First-principles data

Compound  Space group  System  measured  Functional  Remark  Top optical phonon [cm⁻¹]
PtSe$_2$  -  two-dimensional crystal, -1.5% biaxial strain in its plane  -  PBE  without LO-TO splitting  230
C$_8$PbSi$_7$  P3m1  at 10 GPa  -  r2SCAN  without LO-TO splitting  1003
Al$_2$AsInSb$_2$  P3m1  -  -  PET-OMAD-S (machine-learned potential)  without LO-TO splitting  321
GeO$_6$SiSn  P2  -  -  MACE-MPA-0 (machine-learned potential)  without LO-TO splitting  1029
Nb3MoSi8  P2/m  -  -  PET-OMAD-S (machine-learned potential)  without LO-TO splitting  343
anatase-type O$_2$Zr  -  on the lattice of SnO2  unstrained O2Zr (monoclinic, P21/c): highest zone-centre phonon = 753 cm⁻¹ (powder, Raman spectroscopy)  PET-OMAD-S+D3(BJ) (machine-learned potential)  without LO-TO splitting  623
Mo2Ru3Co  Cm  -  -  SevenNet-l3i5 (machine-learned potential)  without LO-TO splitting  241
CsTlCl2  P-3m1  -  -  PBEsol  without LO-TO splitting  150
BN  -  two-dimensional crystal  -  GFN1-xTB (tight binding)  without LO-TO splitting  1254
Li$_8$O$_6$Sn  P6$_3$cm  -  -  MACE-MPA-0 (machine-learned potential)  without LO-TO splitting  635
CoNiTe$_2$  P$\bar{3}$m1  +2% uniaxial strain along [0001]  -  SevenNet-l3i5 (machine-learned potential)  without LO-TO splitting  177
gamma-CuI  -  -  highest zone-centre phonon = 133 cm⁻¹ (single crystal, 80 K, Raman)  PBEsol+D3(BJ)  without LO-TO splitting  162
Ca2In2O5  Pmm2  -  -  PBEsol  without LO-TO splitting  712
Al$_4$InP$_5$  R3m  -2% uniaxial strain along [0001]  -  PBE  without LO-TO splitting  467
C$_5$Ti$_4$V  R$\bar{3}$m  -  -  GFN1-xTB (tight binding)  without LO-TO splitting  618
rock-salt CaSe  Fm-3m  -  highest zone-centre phonon = 168 cm⁻¹ (single crystal, infrared reflection)  LDA  without LO-TO splitting  191